First-principles data

CsZn2I5 (C2, no. 5) by AM05 -> calculated band gap 3.1 eV
Fe2P2O7 (P21/c) by HSE06 hybrid DFT -> calculated band gap 4.0 eV
KRuO3 (P21/c, no. 14), +1% biaxial strain parallel to (001) by HSE06 hybrid DFT (remark: doubtful: two programs disagree under PBEsol) -> calculated band gap 2.3 eV
Co2In (P63/mmc, no. 194) by HSE06 hybrid DFT -> calculated band gap 0.0 eV
ordered Mo0.5W2.5Ir2Ni (Cm, no. 8), -1.2% biaxial strain parallel to (001) by HSE06 hybrid DFT -> calculated band gap 0.0 eV
Rh7Al (Fm-3m), -0.75% biaxial strain in the (001) plane by DFT-LDA -> calculated band gap 0.0 eV
Mg2LuTaO6 (R3, no. 146) by HSEsol -> calculated band gap 6.0 eV
Ba3LaAg4 (P4/mmm, no. 123) by OFR2 -> calculated band gap 0.0 eV
PtSn4 (Ccce, no. 68), +1% [100] uniaxial strain, lateral dimensions fixed by r2SCAN meta-GGA -> calculated band gap 0.0 eV; vs experiment: unstrained PtSn4 (orthorhombic PtSn4 type, Ccce): band gap = 0 eV (metallic, no gap)
TaTi3C2Si2 (Pmm2, no. 25), at 9 gigapascals by DFT-LDA -> calculated band gap 0.0 eV
La4CuO7 (C2/m, no. 12), at 10 gigapascals by WC -> calculated band gap 0.0 eV
chalcopyrite AgInS2 (I-42d, no. 122), +2.25% biaxial strain parallel to (001) by DFT-LDA -> calculated band gap 0.2 eV; vs experiment: unstrained AgInS2 (chalcopyrite, I-42d): band gap = 1.9 eV (direct, at unspecified low temperature, electroreflectance)
Hg4Zn3Se2Te5 (R3m, no. 160), strained +1.5% in shear between [1-100] and [0001] by r2SCAN meta-GGA -> calculated band gap 0.0 eV
ordered PbCd0.5Zn0.5Se2 (Pm, no. 6), at 1 gigapascals by r2SCAN meta-GGA -> calculated band gap 1.3 eV
PdNbSe (P213, no. 198), lattice parameters set to PdSbSe values by rSCAN -> calculated band gap 0.0 eV
Zr3TaSn2 (P-3m1, no. 164) by WC -> calculated band gap 0.0 eV
MnTiF6 (P-1), -2% biaxial strain in the (010) plane by HSE06 hybrid DFT -> calculated band gap 3.4 eV
AgCu2In4 (R-3m, no. 166) by HSE06 hybrid DFT -> calculated band gap 0.0 eV
CdHg3MgSe5 (R3m), at 1.5 GPa by HSE06 hybrid DFT -> calculated band gap 0.5 eV
ordered Sn0.5Ge0.5S0.5Te0.5 (Pm, no. 6), +3% [010] uniaxial strain, lateral dimensions fixed by HSE06 hybrid DFT -> calculated band gap 1.0 eV
Cs2PdHgBr6 (I4/mmm, no. 139) by DD-PBE0 -> calculated band gap 2.5 eV
ordered Ba0.5Sr0.5Al2S4 (C222, no. 21), -1% biaxial strain parallel to (100) by TPSSh -> calculated band gap 4.8 eV
Y2C3 (I-43d), at 8 GPa by vdW-DF3-opt1 -> calculated band gap 0.0 eV; vs experiment: Y2C3 (Pu2C3 type, I-43d) at ambient pressure: band gap = 0 eV (a metal, no gap)
Ga2BNP2 (Cm, no. 8) by HSE06 hybrid DFT -> calculated band gap 1.1 eV